Simulation summary

Compound; Space group; System; Theory; Calculated band gap [eV]; expt.
MgPbSSe; P3m1, No. 156; same cell size and shape as MgCdSSe; GW (G0W0 from PBE); 1.3; -
scrutinyite-type tin dioxide; -; uniaxially strained by -2.25% along [100], zero transverse strain; HSE03; 3.1; SnO2 (Pbcn): band gap = 3.74 eV (film, optical transmission)
ordered Zr0.5Ti0.5O2; Pmn2_1, No. 31; +4.5% [100]/[010] shear strain; HSE06+D3(BJ); 5.0; unstrained Zr0.5Ti0.5O2 (alloy, Pbcn): band gap = 3.65 eV (diffuse reflectance at room temperature)
ordered MoS0.5Se1.5; P3m1, No. 156; -; HSE06@PBE; 1.1; -
La2RuAlO6; P4/mmm, No. 123; -; revTPSS; 0.0; -
ordered Sn0.5Si0.25Ge0.25Se2; -; two-dimensional (2D) nanosheet, +1.2% in-plane biaxial strain; hybrid DFT (HSE06); 0.8; -
BaAuBi; P6_3/mmc, No. 194; 1 GPa; r2SCAN+rVV10; 0.0; -
barium carbonate (BaCO3); R32, No. 155; -; AM05; 4.5; -